DFT results

Compound	Space group	System	Theory	Remark	Result	experimental value
Sn2Ge2Se3Te	P4/mmm	-	SevenNet-0 (machine-learned potential)	-	volume 26.5 Å³/atom	-
HfTiNb₂Si₈	Imm2, No. 44	-	MACE-MPA-0 (machine-learned potential)	-	lowest optical phonon at the zone centre (negative if imaginary) 103.4 cm⁻¹	-
Li₄Cl₃Br	Cmmm, No. 65	-2% uniaxial strain along [100]	PET-OMAD-S (machine-learned potential)	-	volume 17.0 Å³/atom	-
MoCu₅	R3̄c, No. 167	-	MACE-MPA-0 (machine-learned potential)	-	elastic constant C44 36.14 GPa; Poisson's ratio (Hill average) 0.372; longitudinal speed of sound in a polycrystal 5.003 km/s; transverse speed of sound in a polycrystal 2.258 km/s; elastic Debye temperature 325.1 K	-
Pb₄Se₃Te	C2/m, No. 12	+0.75% biaxial strain in the (100) plane	DFT-PBEsol	-	calculated band gap 0.23 eV	-
Mg₂LaCo₉	R3̄m, No. 166	-	PET-OMat-S (machine-learned potential)	-	shear modulus (Hill average) 39.63 GPa; Young's modulus (Hill average) 106.2 GPa; elastic constant C11 153.2 GPa; elastic constant C12 92.93 GPa; elastic constant C13 75.48 GPa; elastic constant C33 204.0 GPa	-
Sn₂SeTe	-	sheet	r2SCAN+rVV10	doubtful: it includes the strain energy of another functional's geometry	formation energy -0.21 eV/atom	-
MgSnAs₂	Ima2, No. 46	-	DFT-PBE	-	density 3.508 g/cm³; mean distance to the nearest neighbour 2.596 Å; lattice constant a 7.526 Å; lattice constant b 10.34 Å; lattice constant c 7.129 Å; mean distance from the As site to its first shell of neighbours 2.625 Å	-
TlI	Fm-3m	-	PBE+SOC	-	hole mass (harmonic mean over directions) 0.377 m_e	-
Sr₃ZrHfTiO₉	Amm2, No. 38	at 10 GPa	PET-OMAD-S (machine-learned potential)	-	volume 12.5 Å³/atom	-
In₃GaSe₄	-	sheet	DFT-PBE	-	calculated band gap 1.38 eV	-
ZrMoN₂	P6̄, No. 174	-	PW91	-	formation energy -1.27 eV/atom	-
CaCr2GeO6	Cc	-	PBE+U	-	largest spin moment on one atom 2.960 μB	-
cubic aluminium nitride	F4̄3m, No. 216	-	DFT-r2SCAN	without LO-TO splitting	highest zone-center phonon frequency 671 cm-1	AlN (F-43m): highest zone-centre phonon = 646 cm⁻¹ (film, infrared spectroscopic ellipsometry)
TiTaO₄	P4̄m2, No. 115	-	MACE-MPA-0 (machine-learned potential)	-	volume 10.5 Å³/atom	-
PbSnI4	-	sheet	DFT-PBE	-	lattice constant a 4.619 Å; lattice constant b 8.001 Å; mean distance to the nearest neighbour 3.233 Å; height between the outermost atoms 3.729 Å	-
VWO5	Pmn21	spins ferromagnetic	DFT-PBE	-	net magnetic moment 0.14 μB/atom	-
MgZnO₂	R3̄m, No. 166	+2.4% biaxial strain in the (0001) plane, other dimensions held	MACE-MPA-0 (machine-learned potential)	without LO-TO splitting	highest zone-center phonon frequency 483 cm-1	-
MnCoPd₃Ni₃	P4mm, No. 99	+2% uniaxial strain along [001], other dimensions held	DFT-PBE	-	net magnetic moment 1.05 μB/atom	-
Cu2PbGeS4	I-4	-2.4% biaxial strain in the (001) plane	DFT-r2SCAN	without LO-TO splitting	highest zone-center phonon frequency 351 cm-1	-
matlockite-type bismuthyl iodide	-	-0.8% biaxial strain in the (001) plane	PBE+D3(BJ)	-	lowest optical phonon at the zone centre (negative if imaginary) 55.92 cm⁻¹; mean electronic relative permittivity 7.883; long-wavelength refractive index (mean over directions) 2.808	-
Mo₂S₃Se	-	sheet, +1.2% biaxial strain in its plane	HSE06@PBE	doubtful	ionization energy 6.07 eV	-
AgCuNiSn	F-43m	-	WC	-	density of states within about 0.2 eV of the Fermi level 0.421 states/eV per atom; mean Fermi velocity 7.921 10⁵ m/s	-
YAlSc₈Ga₂N₁₂	C2/m, No. 12	-	PET-OMat-S (machine-learned potential)	-	lowest optical phonon at the zone centre (negative if imaginary) 86.05 cm⁻¹	-